Simulation summary

According to r2SCAN+rVV10, Sb2S3 [R-3m] has an average volume per atom of 24 Å³ per atom. In experiments on Sb2S3 (Pnma), the volume is 24.25 Å³/atom (173 K, diffraction).
At the r2SCAN+U level, InVO3 [Pnma] shows an average volume per atom of 11 Å³ per atom.
According to r2SCAN+rVV10, Sc$_{2}$SbTe$_{3}$ [Cm] has an average volume per atom of 30 Å³ per atom.
According to r²SCAN, Co$_{2}$Hf [P6$_{3}$/mmc] has an average volume per atom of 14 Å³ per atom. When Co2Hf (Fd-3m) is measured, the volume is 13.68 Å³/atom (diffraction).
According to r²SCAN, Ge$_{2}$WO$_{5}$ [P2$_{1}$/c] has an average volume per atom of 13 Å³ per atom.
According to r²SCAN, Sr2GeS4 [Fd-3m] has an average volume per atom of 26 Å³ per atom.
At the r2SCAN+rVV10 level, La2Zn3P4 [P-3m1] shows an average volume per atom of 22 Å³ per atom.
At the r2SCAN+rVV10 level, Nb$_{2}$Te$_{3}$ [C2/m] (ISPIN = 1) shows an average volume per atom of 25 Å³ per atom.